DFT results

We ran HSE06@PBE on a (11$\bar{2}$0) slab of NaBiTe$_{2}$ in R$\bar{3}$m (4.5 Å thick layer) and found that its calculated band gap is 2.17 eV.
We ran GGA-PBEsol on the (100) surface of Na2LiTe3 in Cmcm (7.0 Å film) and found that its calculated band gap is 0.00 eV.
When KNbS2 in P63/mmc is calculated with HSE06@PBE, the calculated band gap is 1.27 eV.
When a (100) slab of MoSi2-type FeAl$_{2}$ in I4/mmm (4.5 Å thick layer) is calculated with r2SCAN+rVV10 (remark: doubtful), the calculated band gap is 0.00 eV.
We ran r²SCAN on the (11-20) surface of CsLuS2 in R-3m (6.0 Å film) and found that its calculated band gap is 2.19 eV.
We ran HSEsol on a (001) slab of silicon (9.6 Å layer with hydrogen surface passivation) and found that its calculated band gap is 1.94 eV. Experiment gives bulk Si (Fd-3m) a band gap of 1.17 eV (indirect).
We ran DFT-LDA on a (100) slab of indium(I) chloride in Cmcm (4.3 Å thick layer) and found that its calculated band gap is 2.55 eV.
When a (010) slab of SnGe$_{2}$Se$_{3}$ in Cm (6.0 Å thick layer) is calculated with HSEsol, the calculated band gap is 1.03 eV.
When WMoSTe$_{3}$ in Imm2 is calculated with SCAN, the calculated band gap is 0.42 eV.
When ordered In$_{0.4}$Ga$_{0.6}$As in C2 is calculated with PBE0@PBE, the calculated band gap is 1.35 eV. As measured, In0.4Ga0.6As (alloy, F-43m) has a band gap of 0.9 eV (polycrystal, direct, n-type, extrapolated to 0 K, optical absorption).
When the (010) surface of WMo2 in Fmmm (11.1 Å film) is calculated with GGA-PBEsol, the calculated band gap is 0.00 eV.
When BaSrZrTiO6 in I-4 is calculated with r²SCAN, the calculated band gap is 2.93 eV.
We ran HSE06@PBE on a 2D slab of Bi$_{4}$Sb$_{2}$S$_{9}$ and found that its calculated band gap is 1.25 eV.
We ran rev-vdW-DF2 on a 2D slab of ZrSSe in P$\bar{3}$m1 (layer count 4) and found that its calculated band gap is 0.53 eV. As measured, ZrSSe (P-3m1) has a band gap of 1.46 eV (single crystal, n-type, approximate).
When a (11$\bar{2}$0) slab of PbSnSSe in R3m (4.3 Å thick layer) is calculated with HSE, the calculated band gap is 1.97 eV.
We ran PBE0@PBE on a 2D slab of ordered InSe$_{0.5}$S$_{0.5}$ in R3m (layer count 2) and found that its calculated band gap is 2.44 eV.
When the (110) surface of HfZrO4 in I41/a (7.1 Å film) is calculated with HSE03, the calculated band gap is 4.93 eV.
We ran PW91 on HfTaO$_{4}$ in R$\bar{3}$m and found that its calculated band gap is 0.00 eV.
We ran BLYP on a (110) slab of ordered Zr$_{0.5}$Ti$_{0.5}$N in P4/mmm (4.4 Å thick layer) and found that its calculated band gap is 0.00 eV.
When the (11-20) surface of wurtzite InN in P63mc (9.0 Å film) is calculated with HSE, the calculated band gap is 1.14 eV. In experiments on bulk InN (wurtzite, P63mc), the band gap is 0.69 eV (298 K).
We ran HSE06@PBE on the (10-10) surface of wurtzite MgTe in P63mc (8.0 Å film) and found that its calculated band gap is 3.24 eV. As measured, bulk MgTe (β, wurtzite, P63mc) has a band gap of 3.49 eV (direct).
We ran HSEsol on the (0001) surface of ilmenite-type MgGeO3 in R-3 (13.8 Å film) and found that its calculated band gap is 5.52 eV. In the lab, bulk MgGeO3 (Pbca) shows an optical gap of 5.68 eV (polycrystal, 295 K, diffuse reflectance).
We ran HSE06@PBE on a (0001) slab of β-germanium nitride in P6$_{3}$/m (6.2 Å thick layer) and found that its calculated band gap is 2.40 eV.
When the (111) surface of LaIn3 in Pm-3m (8.3 Å film) is calculated with vdW-DF-C09, the calculated band gap is 0.00 eV. When bulk LaIn3 (Pm-3m) is measured, the band gap is 0 eV (a metal, no gap).
We ran HSE06@PBE on a (11$\bar{2}$0) slab of CdZn$_{2}$S$_{2}$Se in P3m1 (5.9 Å thick layer) and found that its calculated band gap is 2.98 eV.
When a 2D slab of WMoS$_{2}$Te$_{2}$ in Pm (1L) is calculated with DFT-LDA, the calculated band gap is 0.00 eV.
We ran B3LYP on Ga$_{2}$S$_{2}$Se in Cc and found that its calculated band gap is 2.44 eV.
We ran r²SCAN on a (10$\bar{1}$0) slab of lanthanum yttrium oxide in R32 (6.9 Å thick layer) and found that its calculated band gap is 3.23 eV.
We ran GGA-PBEsol on Ag3Cr3Se2STe3 in Cm and found that its calculated band gap is 0.00 eV.
We ran GGA-PBE on the (11-20) surface of TlBiSe2 in R-3m (6.5 Å film) and found that its calculated band gap is 0.00 eV.
When a sheet of Ga2TeSe in P3m1 (3 layers) is calculated with PBE+D3, the calculated band gap is 0.81 eV. Experiment gives GaTe0.5Se0.5 (alloy, monoclinic, C2/m) a band gap of 1.8 eV (nanostructure, photoluminescence).
When a (100) slab of AgLiS in Cmcm (4.5 Å thick layer) is calculated with HSE06@PBE, the calculated band gap is 3.40 eV.